Q: What does r2SCAN give for CrCuPd6 (P4/mmm) (remark: not the ground state)?
A: The net magnetization is 0.39 Bohr magnetons per atom.

Task: estimate the LMBJ result for BaHfSb2O8 (#12) (+1.5% biaxial strain in the (001) plane) (remark: doubtful).
Answer: me* 0.68 m0

Q: What does HSE06+D3 give for C4H4O2 (#4)?
A: The me* is 1.78 m0.

Q: What does LDA give for C10H6Tl2F4N4 (C2/m)?
A: The me* is 2.06 m0.

Task: estimate the HSE06 result for IrAg6 (#139).
Answer: density of states N(E) averaged over approximately EF ± 0.2 eV 0.414 states/eV per atom

Q: What does PBEsol give for MgCu2SiS2TeSe (#9)?
A: The atomic volume is 21.4 Å³ per atom.

Task: estimate the PBEsol result for Sn3SiO (#63).
Answer: atomic volume 20.0 Å³ per atom

Task: estimate the LDA result for PdIrSi2 (#99).
Answer: formation enthalpy -0.58 eV per atom

Task: estimate the MACE-MPA-0 (machine-learned potential) result for Cu2CdSiSe4 (#40).
Answer: atomic volume 23.6 Å³ per atom

Task: estimate the LAK result for Al2SnTe (#122) (on the lattice of Al2SnSe).
Answer: me* 0.31 m0

Q: What does PET-OMat-S (machine-learned potential) give for Nb3Al (triniobium aluminide) (#123)?
A: The formation enthalpy is -0.17 eV per atom.
Experiment gives Nb3Al (Pm-3n) a formation enthalpy of -77 kJ/mol (powder, 298 K, Knudsen effusion vapour pressure).

Q: What does HSE06 give for β-tungsten trioxide (#60) (+2.4% uniaxial strain along [001])?
A: The calculated energy band gap is 2.88 eV.
Experiment gives unstrained WO3 (P21/c) a band gap of 2.68 eV (bulk).

Task: estimate the PET-OMAD-S (machine-learned potential) result for KAgC2 (P42/mmc).
Answer: atomic volume 24.6 Å³ per atom

Q: What does PBEsol give for PbSi7C3Ge5 (R3m)?
A: The formation enthalpy is 0.40 eV per atom.

Task: estimate the r2SCAN result for Sn3SiO8 (I-42m) (on the lattice of Zr3SiO8).
Answer: me* 0.20 m0

Task: estimate the GLLB-SC result for ordered AlP0.5Sb0.5 (#122) (-2.4% uniaxial strain along [100]).
Answer: me* 0.34 m0